Computed values

Task: estimate the OFR2 result for RbAgMgCl4 (I4mm).
Answer: calculated direct gap Eg,dir 3.090 eV

Task: estimate the HSE06+D3 result for HgAlSI (P3m1).
Answer: calculated direct gap Eg,dir 1.500 eV

Q: What does hybrid DFT (HSE06) give for MgZnS2 (I-42d)?
A: The calculated direct gap Eg,dir is 3.957 eV.

Task: estimate the DFT (PBEsol) result for strontium orthostannate (Cmce) (P = 5 GPa).
Answer: calculated direct gap Eg,dir 3.478 eV
Experiment gives Sr2SnO4 (Cmce) at ambient pressure an optical gap of 4.6 eV (roughly, at an unstated temperature, by optical absorption).

Task: estimate the hybrid DFT (HSE06) result for GaAlN2 (P3m1) (-1.2% isotropic strain within the (10-10) plane).
Answer: calculated direct gap Eg,dir 4.330 eV

Q: What does DD-r2SCANH give for Mg3CdO4 (Pmmm)?
A: The calculated direct gap Eg,dir is 5.625 eV.

Task: estimate the DFT (PBEsol) result for NaGeAs (P63mc).
Answer: calculated direct gap Eg,dir 0.623 eV

Q: What does hybrid DFT (HSE06) give for ScNaTe2 (P-3m1)?
A: The calculated direct gap Eg,dir is 2.127 eV.

Q: What does SCAN give for Ga2CS (P-4m2)?
A: The calculated direct gap Eg,dir is 1.976 eV.

Q: What does hybrid DFT (HSE06) give for CsRbTe (P4/nmm) (+1.5% isotropic strain within the (001) plane)?
A: The calculated direct gap Eg,dir is 2.612 eV.

Q: What does HISS give for tetragonal scheelite BiVO4 (I41/a) (+3% biaxial strain in the (110) plane)?
A: The calculated direct gap Eg,dir is 4.121 eV.

Q: What does r2SCAN+rVV10 give for MgZn4Se3Te2 (R3m) (+1% isotropic strain within the (0001) plane)?
A: The calculated direct gap Eg,dir is 1.143 eV.